Formation energy, by material and method

scheelite-type NaIO4: calculated: revPBE -0.481 eV/atom; PBEsol -0.732 eV/atom; PBE0 -0.554 eV/atom; LDA -0.866 eV/atom; PBE -0.598 eV/atom; r2SCANh -0.657 eV/atom; HSE06 -0.548 eV/atom; r2SCAN -0.69 eV/atom | expt.: -429.28 kJ/mol, or -0.74153 eV/atom (formation enthalpy, 298 K); -429.3 kJ/mol, or -0.7416 eV/atom (formation enthalpy, 298.15 K); -429 kJ/mol, or -0.741 eV/atom (formation enthalpy, 298 K)
D022 TaPd3: calculated: PBE0 -0.609 eV/atom; RPA, on the r2SCAN structure -0.52 eV/atom; r2SCAN0 -0.598 eV/atom; PET-OMat-S (machine-learned potential) -0.482 eV/atom; optB86b-vdW -0.503 eV/atom; r2SCAN -0.481 eV/atom; HSE06 -0.625 eV/atom; rev-vdW-DF2 -0.502 eV/atom | expt.: -144.4 kJ/mol, or -0.3742 eV/atom (formation enthalpy, direct synthesis calorimetry at 1473 K)
orthorhombic SiAs2: calculated: vdW-DF-cx -0.063 eV/atom; rev-vdW-DF2 -0.069 eV/atom; r2SCAN+rVV10 -0.104 eV/atom; optB86b-vdW -0.067 eV/atom; r2SCAN -0.113 eV/atom; r2SCAN+D4 -0.11 eV/atom | expt.: -11.1 kJ/mol, or -0.03835 eV/atom (formation enthalpy, 298 K, direct synthesis drop calorimetry)
Sm2Sn2O7 (Fd-3m): calculated: r2SCAN -2.825 eV/atom; HSE06 -2.641 eV/atom | expt.: -3059 kJ/mol, or -2.882 eV/atom (formation enthalpy, drop solution calorimetry with the oxides' enthalpies)
hexagonal GeSb4Te7: calculated: r2SCAN -0.112 eV/atom; vdW-DF-cx -0.115 eV/atom; optB86b-vdW -0.116 eV/atom; LDA -0.114 eV/atom; r2SCAN+D4 -0.113 eV/atom; rev-vdW-DF2 -0.124 eV/atom; vdW-DF3-opt2 -0.114 eV/atom; optB88-vdW -0.14 eV/atom | expt.: -135.32 kJ/mol, or -0.11687 eV/atom (formation enthalpy, layered tetradymite-like, 298 K, silver-saturated, extrapolated from 455-505 K, EMF of galvanic cells)
alpha-CaH2: calculated: RPBE -0.476 eV/atom; PBE -0.564 eV/atom; MS2 -0.69 eV/atom; PBE0 -0.627 eV/atom; SCAN -0.678 eV/atom; r2SCANh -0.682 eV/atom; MACE-MPA-0 (machine-learned potential) -0.643 eV/atom; HSE06 -0.611 eV/atom | expt.: -186 kJ/mol, or -0.643 eV/atom (formation enthalpy, orthorhombic); -186.3 kJ/mol, or -0.6436 eV/atom (formation enthalpy, 298 K); -45.1 kcal/mol, or -0.652 eV/atom (formation enthalpy, orthorhombic, C29 type); -186.2 kJ/mol, or -0.6433 eV/atom (formation enthalpy, 298 K)
C15 YRh2: calculated: PBE -0.736 eV/atom; PBE0 -0.873 eV/atom; LDA -0.751 eV/atom; revPBE -0.729 eV/atom; r2SCAN -0.774 eV/atom; HSE06 -0.854 eV/atom; MACE-MPA-0 (a learned potential that was trained on PBE), at its own relaxed structure and not DFT's -0.737 eV/atom; revTPSS -0.693 eV/atom | expt.: -196.2 kJ/mol, or -0.6778 eV/atom (formation enthalpy, powder, direct synthesis calorimetry at 1473 K); -196 kJ/mol, or -0.678 eV per atom (formation enthalpy, by direct-synthesis calorimetry)
RuO4 (C2/c): calculated: r2SCAN+rVV10 -0.685 eV/atom; optB86b-vdW -0.764 eV/atom; r2SCAN -0.675 eV/atom; LDA -0.992 eV/atom; r2SCAN+U -0.442 eV/atom | expt.: -240 kJ/mol, or -0.497 eV/atom (formation enthalpy, monoclinic, 298 K)